Calculated properties

The (001) surface of orthorhombic potassium copper vanadium telluride K2CuVTe4 [Fddd] was studied in RPBE (remark: relaxed again to a volume 12% larger than its try's), where its adsorption energy of OOH by RPBE equals 4.33 eV.
The (130) surface of orthorhombic manganese iron oxide MnFe3O5 [Cmcm] was studied in r2SCAN+U+rVV10, where its surface energy equals 1.27 J/m².
Within hybrid DFT (HSE06), triclinic indium niobium oxide InNbO3 [P1] is found to have an energy of formation of -2.15 eV per atom.
tetragonal Rb2SiTe5 [I4/mcm] was studied in r2SCAN+rVV10, where its bulk modulus equals 20 GPa.
orthorhombic Pt3Sn2 intermetallic [Cmcm] (element: Sn) was studied in r2SCAN, calibrated, where its isomer shift of ¹¹⁹Sn equals 1.58 mm/s.
rhombohedral cesium indium iodide Cs4InI5 [R-3m] was studied in r2SCAN+rVV10, where its density equals 4.77 g/cm³, its energy above competing phases equals 27 meV/atom and its cohesive energy equals 2.82 eV/atom.
Cd2Nb2O7 [Fd-3m] was studied in r2SCAN+rVV10, where its volume equals 12.6 Å³ per atom. In experiments on Cd2Nb2O7 (Fd-3m), the volume is 12.67 Å³/atom (diffraction).
rhombohedral Bi2GeS4 [R-3m] was studied in hybrid DFT (HSE06), where its calculated band gap equals 1.10 eV.
Within RPBE, the (010) surface of CrB-type scandium monosilicide is found to have an adsorption energy of N by RPBE of -0.55 eV.
monoclinic mercury zinc telluride Hg2ZnTe3 [Cc] was studied in DFT (r2SCAN), where its volume equals 32.9 Å³ per atom.
The (101) surface of monoclinic BaZr(AsO4)2 [C2/m] was studied in DFT (r2SCAN), where its surface energy equals 0.60 J/m².
Si on P's site in Ga7AlP8 [F-43m] was studied in the study of a defect (r2SCAN, against HSE06's band edges), where its defect's formation energy in mid-gap, under the growth that favours it equals 0.48 eV and its defect's formation energy in mid-gap on its cheapest site, under the growth that favours it equals 0.48 eV.
Within DFT (r2SCAN), orthorhombic MoZn5 intermetallic [Immm] is found to have a shear modulus of 68 GPa and a Young's modulus of 174 GPa.
ZrSnTe4 [Cmc21] was studied in QSGW with the vertex, where its band gap by QSGW with the vertex equals 0.44 eV and its least direct gap by QSGW with the vertex equals 0.47 eV.
Within DFT (r2SCAN), Mn3Nb6O11 [P-3m1] is found to have a calculated band gap of 0.40 eV.
hexagonal tungsten manganese silicide W2Mn3Si [P63/mmc] was studied in DFT (r2SCAN), where its largest atomic moment equals 1.90 μB, its magnetisation equals 0.00 T, its size of the spin polarisation at Fermi level equals 0.00 % and its lead of parallel spins over the best other order equals -23 meV per magnetic atom.
Within DFT (r2SCAN), orthorhombic Mn5Fe intermetallic [Cmmm] is found to have a shear modulus of 58 GPa and a Young's modulus of 140 GPa.
orthorhombic lanthanum iridium germanide La2Ir3Ge5 [Ibam] was studied in DFT (r2SCAN), where its bulk modulus equals 141 GPa.
Ar at an interstitial site in orthorhombic hafnium titanate (HfTiO4) [P21212] was studied in r2SCAN, against HSE06's band edges, where its defect's donor level, below the conduction-band bottom equals 1.52 eV and its defect's deepest level, from the nearer band edge equals 1.52 eV.
Within r2SCAN+rVV10, the (001) surface of orthorhombic potassium silver vanadium selenide K2AgVSe4 [Fddd] is found to have an ionization potential of 4.65 eV.
The (10-10) surface of rhombohedral rubidium magnesium bromide Rb4MgBr6 [R-3c] was studied in r2SCAN+rVV10, where its surface energy equals 0.31 J/m².
Within r2SCAN+D4, monoclinic rhodium(III) iodide (RhI3) [C2/m] is found to have a shear modulus of 11 GPa and a Young's modulus of 29 GPa.
The (111) surface of MgCu2-type BaPt2 was studied in RPBE, where its adsorption energy of H by RPBE equals -1.123 eV, its adsorption energy of CO by RPBE equals -2.55 eV and its adsorption energy of H less that of CO by RPBE equals 1.43 eV.
Na5Zr2F13 [C2/m] was studied in r2SCAN+rVV10, where its elongation of the equilibrium shape equals 1.06, its flatness of the equilibrium shape equals 1.22, its share of the equilibrium shape on its main form of face equals 23 %, its mean surface energy of the equilibrium shape equals 0.555 J/m², its formation energy of a 5 nm particle equals -3.555 eV per atom and its sphericity of the equilibrium shape equals 0.93.
Within DFT (r2SCAN), CsCl-type iron rhodium is found to have a density of 9.84 g/cm³, an energy above competing phases of -32 meV/atom, a cohesive energy of 5.29 eV/atom and a states at Fermi level of 0.86 per eV per atom.
Within r2SCAN+rVV10, orthorhombic silicon monoselenide (SiSe) [Pmna] is found to have a net moment of 0.00 μB per atom.
Within DFT (r2SCAN), the (0001) surface of trigonal Tb2Cd7 intermetallic [P-3m1] is found to have an adsorption energy of whole H2O in r2SCAN of -0.28 eV.
trigonal nickel aluminum selenide NiAl2Se4 [P-3m1] was studied in hybrid DFT (HSE06), where its calculated least direct gap equals 2.30 eV.
GeMo4S8 [F-43m] was studied in DFT (r2SCAN), where its electronic permittivity by r2SCAN equals 11.34.
cubic zirconium zinc carbide Zr3Zn3C [Fd-3m] was studied in DFT (r2SCAN), where its volume equals 16.1 Å³ per atom.
Within DFT (r2SCAN), H at an interstitial site in orthorhombic nickel digermanide (NiGe2) [Cmce] is found to have a binding energy of one added H atom of -0.97 eV, a volume that one added H atom takes up of 7.2 Å³ and a change of the cell's net moment with one H atom added of 0.00 μB.
The (100) surface of cubic neodymium monotelluride (NdTe) [Fm-3m] was studied in DFT (r2SCAN), where its surface energy equals 0.36 J/m².